Calculated properties

LiH2N, two-dimensional structure / HSEsol / calculated largest energy gap near the Fermi level: 4.138 eV / calculated highest occupied to lowest unoccupied eigenvalue gap: 4.138 eV
Ga2Al5N7 [C2/m] / DD-r2SCANH / calculated largest energy gap near the Fermi level: 5.129 eV / calculated highest occupied to lowest unoccupied eigenvalue gap: 5.129 eV
WMo3S3Se5 [P1], neutral V_Se (site 1 of 5), 24-site supercell / r2SCAN+D3(BJ) / calculated largest energy gap near the Fermi level: 0.225 eV / calculated highest occupied to lowest unoccupied eigenvalue gap: 0.225 eV
NaFeO2 [Pc] / HSE / calculated largest energy gap near the Fermi level: 4.640 eV / calculated highest occupied to lowest unoccupied eigenvalue gap: 4.640 eV / highest spin magnetic moment among all atomic sites: 3.885 Bohr magnetons; vs observed: NaFeO2 (β, Pna21): ordered moment 4.2 μB (for Fe, 290 K)
YCrO4F [C2/m] / HISS / calculated largest energy gap near the Fermi level: 4.666 eV / calculated highest occupied to lowest unoccupied eigenvalue gap: 4.666 eV
Cd4Se3Te [P-4m2], Bi_Se (site 2 of 2), 1 in every 12 substituted / r2SCANh (remark: doubtful) / calculated largest energy gap near the Fermi level: 0.386 eV / total magnetization of the cell: 1 Bohr magnetons / highest spin magnetic moment among all atomic sites: 0.326 Bohr magnetons
GaAl3PSb3 [Amm2], Se substituting for P, 25% Se / mBJ / calculated largest energy gap near the Fermi level: 0.700 eV / calculated highest occupied to lowest unoccupied eigenvalue gap: 0.000 eV
kesterite CZGS / GGA-PBEsol / calculated largest energy gap near the Fermi level: 0.652 eV / calculated highest occupied to lowest unoccupied eigenvalue gap: 0.652 eV; vs observed: band gap 2.07 eV (300 K, optical transmission)
Ba2Bi2O7 [Imma], Cs_Ba (site 2 of 2), 1 in every 8 substituted / GAM / calculated largest energy gap near the Fermi level: 0.332 eV / calculated highest occupied to lowest unoccupied eigenvalue gap: 0.000 eV
Mg3Y2Si3N8 [Pm] / GGA-PBEsol / calculated largest energy gap near the Fermi level: 1.107 eV / calculated highest occupied to lowest unoccupied eigenvalue gap: 1.107 eV
RbAuZnS2 [C2/m] / GW (G0W0@r2SCAN) / calculated largest energy gap near the Fermi level: 3.008 eV / calculated highest occupied to lowest unoccupied eigenvalue gap: 3.008 eV
monoclinic WO3 [P21/c], La substituting for W (site 2 of 2), 1 in 8 / GGA-PBEsol (remark: doubtful) / calculated largest energy gap near the Fermi level: 1.214 eV; vs observed: undoped WO3 (P21/c): band gap 2.8 eV (approximate)
Zn2CdTe3 [Cmc2_1], neutral H_i, 36-site supercell / GW (G0W0@r2SCAN) / calculated largest energy gap near the Fermi level: 0.796 eV / calculated highest occupied to lowest unoccupied eigenvalue gap: 0.769 eV
TiPt4S10 [P-3m1], neutral V_S (site 1 of 5), 45-site supercell / HSE06+D3(BJ) / calculated largest energy gap near the Fermi level: 0.713 eV / calculated highest occupied to lowest unoccupied eigenvalue gap: 0.000 eV
In2GaPAs2 [Pm] / HSE03 / calculated largest energy gap near the Fermi level: 0.440 eV / calculated highest occupied to lowest unoccupied eigenvalue gap: 0.440 eV
CaInO2Cl [C2/m], neutral V_Cl, 30-site supercell / HSE / calculated largest energy gap near the Fermi level: 3.791 eV / calculated highest occupied to lowest unoccupied eigenvalue gap: 0.000 eV
La3CoGaS7 [P6_3] / HSE / calculated largest energy gap near the Fermi level: 2.059 eV / calculated highest occupied to lowest unoccupied eigenvalue gap: 2.059 eV / highest spin magnetic moment among all atomic sites: 2.610 Bohr magnetons
PdSe2 (palladium diselenide) [P2_1/c], Te_Se, 6.25% Te doping / HSE / calculated largest energy gap near the Fermi level: 1.000 eV / calculated highest occupied to lowest unoccupied eigenvalue gap: 1.000 eV; vs observed: undoped PdSe2 (layered pentagonal, Pbca): band gap 0.5 eV (optical transmission and reflection)
Cd5Hg2ZnS8 [P1], neutral Cd_i, 32-site supercell / r²SCAN / calculated largest energy gap near the Fermi level: 0.731 eV / calculated highest occupied to lowest unoccupied eigenvalue gap: 0.731 eV
Ga3Al5P7As [R3m], neutral V_P (site 3 of 7), 48-site supercell / HSE / calculated largest energy gap near the Fermi level: 0.807 eV / calculated highest occupied to lowest unoccupied eigenvalue gap: 0.000 eV
LaTl2BiSe4 [P2/m], Sb_Bi, 1 in every 4 substituted / HSE / calculated largest energy gap near the Fermi level: 1.077 eV / calculated highest occupied to lowest unoccupied eigenvalue gap: 1.077 eV
Hg3Zn3S2Se4 [P3m1], neutral Hg_Zn (site 3 of 3), 48-site supercell / HSE / calculated largest energy gap near the Fermi level: 0.627 eV / calculated highest occupied to lowest unoccupied eigenvalue gap: 0.627 eV
Ga5AlN6 [C222] / mBJ / calculated largest energy gap near the Fermi level: 3.257 eV / calculated highest occupied to lowest unoccupied eigenvalue gap: 3.257 eV
Al6PAs5 [C222], Sb_As (site 1 of 3), 1 in every 10 substituted / GGA-PBEsol / calculated largest energy gap near the Fermi level: 1.108 eV / calculated highest occupied to lowest unoccupied eigenvalue gap: 1.108 eV
Be2Zn5S4Se3 [R3m] / r²SCAN / calculated largest energy gap near the Fermi level: 2.557 eV / calculated highest occupied to lowest unoccupied eigenvalue gap: 2.557 eV
In7AlP8 [Fmm2], Te_P (site 4 of 4), 6.25% Te doping / r²SCAN / calculated largest energy gap near the Fermi level: 1.181 eV / calculated highest occupied to lowest unoccupied eigenvalue gap: 0.000 eV
ZnMnSiO5 [P-1], neutral V_Si, 32-site supercell / HSE (remark: not the ground state; doubtful) / calculated largest energy gap near the Fermi level: 1.234 eV / calculated highest occupied to lowest unoccupied eigenvalue gap: 1.234 eV / total magnetization of the cell: 8 Bohr magnetons / highest spin magnetic moment among all atomic sites: 2.559 Bohr magnetons
open-framework Si (Si24) [Cmcm], Ti substituting for Si (site 3 of 3), 1 in 36 / SG4 / calculated largest energy gap near the Fermi level: 0.282 eV / calculated highest occupied to lowest unoccupied eigenvalue gap: 0.282 eV; vs observed: undoped Si (Cmcm): band gap 1.29 eV (powder, optical absorption edge)
Ba2LaNbO6 [C2/m], In_Nb, 1 in every 4 substituted / HSE (remark: doubtful: a hybrid seldom loses a moment, so this one has probably kept a false state from its start) / calculated largest energy gap near the Fermi level: 4.217 eV / calculated highest occupied to lowest unoccupied eigenvalue gap: 0.000 eV / total magnetization of the cell: 0.000 Bohr magnetons / highest spin magnetic moment among all atomic sites: 0.000 Bohr magnetons
KZn4P3 [R-3m], As_P (6-fold site), 1 in every 12 substituted / HSE / calculated largest energy gap near the Fermi level: 1.169 eV / calculated highest occupied to lowest unoccupied eigenvalue gap: 1.169 eV
Mg2Cd3S5 [R3m] / HSE / calculated largest energy gap near the Fermi level: 2.700 eV / calculated highest occupied to lowest unoccupied eigenvalue gap: 2.700 eV
BSi2P [I-42d], Ga_B, 1 in every 10 substituted / PBEsol+D3(BJ) / calculated largest energy gap near the Fermi level: 0.234 eV / calculated highest occupied to lowest unoccupied eigenvalue gap: 0.234 eV